Calculations on Mn₃GeO₈ [Pmmm, #47] with HSE yield a net magnetic moment μ of 0.25 μ_B/atom.
With r2SCAN+rVV10, we obtain for the (100) surface of TlAg3In2S6 [C222] (remark: perhaps lowered by a distortion) a surface energy σ of 0.54 J m-2.
Calculations on W₅Si₃Te₃Se₇S₆ [Pm, #6] with HSE yield a theoretical lowest direct bandgap of 1.83 eV and a theoretical fundamental gap including spin–orbit effects of 1.44 eV.
With r²SCAN, we obtain for Zn₁₅In₂P₁₂ [C2/c, #15] a r2SCAN electronic dielectric constant of 11.79.
With r²SCAN, we obtain for Mn₃Al₆C₂ [C2, #5] a highest magnetic moment on any atom of 3.38 μ_B, a magnetisation μ_0M of 0.00 T, an absolute value of the spin polarization at E_F of 0.00 % and an energy of the lowest non-ferromagnetic order relative to the ferromagnetic state of -9 meV per magnetic atom.
With r2SCAN+U, we obtain for HfVO₄ [C2/m, #12] a theoretical density of 6.25 g/cm³ and a ΔE vs. competing phases of 48 meV per atom.
Calculations on Nb₃TeIBr₃Cl₃ [Cm, #8] with r2SCAN+rVV10 yield a theoretical band gap of 0.78 eV.
With r²SCAN, we obtain for double perovskite Sr₂YIrO₆ [P2₁/c, #14] a heat of formation of -2.60 eV/atom.
With linear response in r2SCAN, we obtain for Ti4SiN3 [R-3m] an electron-phonon coupling constant of 0.57.
With HSE, we obtain for Hg2Ta2O7 [Fd-3m] a net magnetic moment μ of 0.00 μ_B/atom.
With r²SCAN, we obtain for the ReN₃ (001) surface [Pmmn, #59] a work function of 6.49 eV.
Calculations on Cs4FeRuO6 [Amm2] with r2SCAN+U (remark: the magnetic order is undecided) yield a net magnetic moment μ of 0.33 μ_B/atom.
Calculations on AlHf₃S₆ [C2/m, #12] with r2SCAN+rVV10, for the best-conducting or the mean polarisation (remark: above a zero of ε1 at 1.97 eV that is too damped to count) yield a lowest plasmon energy ħω_p (highest-conductivity or averaged polarization) of 20.52 eV.
Calculations on TaPd₂ [Immm, #71] with r2SCAN+rVV10 yield a volume of 15.4 Å³/atom. In experiments on it, the volume is 15.36 Å³/atom (diffraction).
With strained cells' levels (r2SCAN, without spin-orbit coupling), we obtain for Sr7Sn2Bi2 [R-3m] (temperature: 900, bands: hse06, carriers: holes, doping: 19) a deformation potential E_def of the valence band of 2.1 eV.
With HSE, we obtain for Bi7Mg5SiB15O40 [P1] a theoretical band gap of 4.36 eV.